Computed values

Cd₄N₂BrI (R3̄m, rhombohedral)
functional: HSE06
enthalpy of formation: 0.15 eV/atom

SnO₂ (stannic oxide) (P2₁/c, monoclinic)
functional: HSE06
mass density: 6.923 g/cm3
mean distance to the closest neighbouring atom: 2.046 Å
lattice parameter a: 7.606 Å
cell length b: 5.016 Å
β (conventional cell): 123.0 degrees
mean distance d_avg of the 4 nearest atoms from the Sn site: 2.059 Å
expt.: SnO2 (cassiterite, P42/mnm): density = 6.95 g/cm³ (single crystal)

double perovskite strontium aluminum tantalate (Fm3̄m, cubic)
functional: WC
calculated energy gap: 3.69 eV

AuCu₃Zn₄ (P4/mmm, tetragonal), +4.5% shear deformation between [100] and [001]
functional: AM05
DOS near E_F (about ±0.2 eV): 0.257 states/eV per atom

GeSi₃ (Cc, monoclinic), +3% strain along the [100] axis, no transverse cell relaxation
functional: r2SCAN
DOS near E_F (about ±0.2 eV): 0.050 states/eV per atom
ΔE vs. the undeformed cell: 9.168 meV atom⁻¹
stress along the uniaxial loading direction (positive for tension): 5.058 GPa

SrBaNI (P6₃mc, hexagonal)
functional: PBEsol
polarization-averaged long-wavelength refractive index: 2.460

CsRbInGaO4 (I-4), at 6 GPa
functional: r2SCAN
lattice parameter a: 6.013 Å
lattice parameter c: 7.528 Å
mass density: 5.697 g/cm3
mean distance to the closest neighbouring atom: 2.116 Å
minimum distance from Cs to its nearest neighbors: 2.829 Å
maximum first-shell Cs–neighbour separation r_max: 2.829 Å

AuPbAs (P3m1), on the lattice of AuSbAs
functional: r2SCAN
DOS near E_F (about ±0.2 eV): 0.452 states/eV per atom

Li₂Ca₂PAs (P6̄m2, hexagonal)
functional: LDA
remark: without LO-TO splitting
highest-frequency Γ mode without LO–TO splitting: 471 cm^-1

SiSn (C2/c, monoclinic)
functional: PET-OMAD-S (machine-learned potential)
mean atomic volume: 26.5 Å³ per atom

Au₆LiAg (Cmmm, orthorhombic), +1.5% strain along the [010] axis, no transverse cell relaxation
functional: HSE06
DOS near E_F (about ±0.2 eV): 0.236 states/eV per atom
ΔE vs. the undeformed cell: 1.694 meV atom⁻¹
stress along the uniaxial loading direction (positive for tension): 2.013 GPa

KHClI (Pm, monoclinic), under an applied pressure of 4 GPa
functional: DD-r2SCANH
calculated energy gap: 6.01 eV

Ca₃MgAs₂N₆ (P1, triclinic)
functional: PBEsol
mean atomic volume: 14.2 Å³ per atom

TiSi₂C₃ (P3m1, trigonal)
functional: TM
mean atomic volume: 11.2 Å³ per atom

Sc₂RuIn (P4/mmm, tetragonal), under an applied pressure of 4.5 GPa
functional: MS2
mean atomic volume: 18.4 Å³ per atom
expt.: Sc2RuIn (P4/mmm) at ambient pressure: volume = 19.23 Å³/atom (293 K, diffraction)

Sr₃S₂Se (P3̄m1, trigonal)
functional: HSE06+BSE
real part of the complex refractive index at 589 nm with excitonic effects: 2.434